Computed values

Sc$_{2}$Pb, (10$\bar{1}$0)-oriented film, thickness ≈ 9 Å, Y substituted for the outermost Sc by PBE → work function 3.13 eV
SnPtSe4 [C2/m], sheet, 1 layer by PBE+D3(BJ) → electron affinity 4.61 eV
GaTe, $\mathrm{Ga_{Te}}^{0}$ defect in a sheet, 36-site supercell by PBEsol → height between the outermost atoms 5.039 Å, mean outward shift of the defect site's first shell of neighbours 0.063 Å, largest shift of a host atom 0.090 Å
orthorhombic Ga$_{3}$AlP$_{4}$ [Amm2], $\mathrm{In_{Ga}}$ defect (site 2 of 2), 1 of 12 replaced by r²SCAN+D3(BJ) (remark: doubtful: it includes the strain energy of another functional's geometry) → substitution energy 0.42 eV
rock-salt TiN [Fm-3m], (110) surface, 10.5 Å film by PBEsol (remark: doubtful: it includes the strain energy of another functional's geometry) → surface energy 3.11 J/m2
monoclinic HfZrS$_{4}$ [C2/m], 2D form, 1 ML by r²SCAN+D3(BJ) → ionization energy 6.74 eV
alpha-PtO$_{2}$ [P6$_{3}$mc], 2D form, 3 ML by PBE+D3(BJ) → calculated smallest direct gap 1.968 eV
Cd2Zn3S3Se2 [R3m], (11-20) surface, 8.0 Å film by PBEsol → surface energy 0.37 J/m2
rhombohedral B$_{2}$NP (11$\bar{2}$0) [R3m], 4.3 Å thick film by PBEsol → surface energy 1.12 J/m2
RuCo3Al4 [P4/mmm] by PBEsol → density of states within about 0.2 eV of the Fermi level 0.396 states/eV per atom
orthorhombic InGa$_{2}$As$_{3}$ (110) [Cmc2$_{1}$], 12.0 Å thick film by PBE+D3(BJ) (remark: doubtful: it includes the strain energy of another functional's geometry) → surface energy 0.65 J/m2
tetragonal Rb$_{2}$Hf$_{2}$O$_{5}$ [P4/mmm], $\mathrm{V_{O}}^{0}$ defect (4-fold site), 36-atom cell, μ$_{i}$ = μ$_{i}$(pure element) by AM05 (remark: doubtful: it includes the strain energy of another functional's geometry) → formation energy 6.27 eV
rhombohedral InScO$_{3}$ [R32] by PW91 → volume 12.7 Å³/atom
orthorhombic AlB$_{2}$N$_{3}$ [Amm2] by rVV10 → density 2.408 g/cm³, mean distance to the nearest neighbour 1.522 Å, lattice constant a 6.502 Å, lattice constant b 8.166 Å, lattice constant c 4.708 Å, mean distance from B to its 3 nearest neighbours 1.470 Å
2H-PbI$_{2}$ by LDA → mean electron effective mass 0.29 m_e
hexagonal CaMg$_{4}$Hf [P$\bar{6}$m2], $\mathrm{V_{Hf}}^{0}$ defect, 36-atom cell, μ$_{i}$ = μ$_{i}$(pure element) by PET-OMat-S (machine-learned potential) → formation energy 0.36 eV
double perovskite Ba$_{2}$NiWO$_{6}$ by r2SCAN → volume 13.2 Å³/atom; vs experimental value: volume = 13.11 Å³/atom (diffraction)
WMoS4 [Pmmn], sheet, 1 layer by LDA → electron affinity 4.19 eV
cubic Li$_{3}$BaGaTe$_{4}$ [P$\bar{4}$3m], $\mathrm{V_{Te}}^{0}$ defect, 36-atom cell, μ$_{i}$ = μ$_{i}$(pure element) by PBEsol → formation energy 1.05 eV
trigonal Ge$_{13}$Si$_{3}$ [P3m1] by PBEsol → lattice constant a 3.977 Å, lattice constant c 26.11 Å
double perovskite Ba$_{2}$CaOsO$_{6}$, $\mathrm{N_{O}}$ defect, with 16.7% nitrogen by LDA → density of states within about 0.4 eV of the Fermi level 0.295 states/eV per atom, net spin moment of the cell 0.000 μB, largest spin moment on one atom 0.000 μB
LiGaS$_{2}$, (11$\bar{2}$0)-oriented film, thickness t ≈ 8 Å (ordered-cell indices), O substitution at the outermost S sites by PBEsol → mean distance to the nearest neighbour 2.002 Å, height between the outermost atoms 5.440 Å, distance from a replaced site to the nearest atom of the rest of the film 1.726 Å
bcc Mo (110), 8.9 Å thick film by PET-MAD-S 1.6 (machine-learned potential) → surface energy 3.00 J/m2; vs experimental value: Mo (Im-3m): mean surface energy = 1.96 J/m² (solid at melting point)
Ga6Te2Se3S, sheet by HSE06 (remark: doubtful: the run may have ended in a false, metastable or unconverged electronic or spin state) → ionization energy 6.11 eV
monoclinic Al$_{2}$Ga$_{2}$CO$_{4}$ [Cc] by MACE-MPA-0 (machine-learned potential) → bulk modulus 96 GPa
orthorhombic ZrTiSi$_{4}$ [Amm2], $\mathrm{V_{Si}}^{0}$ defect (site 4 of 4), 30-site supercell by revPBE → density of states within about 0.4 eV of the Fermi level 0.298 states/eV per atom
trigonal SnSi$_{4}$C$_{5}$ [P3m1], $\mathrm{N_{C}}$ defect (site 3 of 5), 1 of 20 replaced by PBE (remark: doubtful: it includes the strain energy of another functional's geometry) → substitution energy -0.11 eV
hexagonal La$_{2}$O$_{2}$S by PBEsol → calculated widest gap near the Fermi level 2.979 eV, calculated gap between filled and empty levels 2.979 eV
TiMoS2Se2 [P3m1] by PBE+D3(BJ) → lattice constant a 3.286 Å, lattice constant c 12.18 Å
PdPt3As8 [R-3] by r2SCAN → formation energy -0.55 eV/atom
tetragonal W$_{2}$Ga$_{5}$ (100) [P4/mbm], 9.1 Å thick film by PBE (remark: doubtful: it includes the strain energy of another functional's geometry) → surface energy 1.39 J/m2
Ge2Si [Pmn21], neutral Si vacancy (site 1 of 2), 24-atom cell, Ge-rich by PBE (remark: doubtful) → formation energy 2.34 eV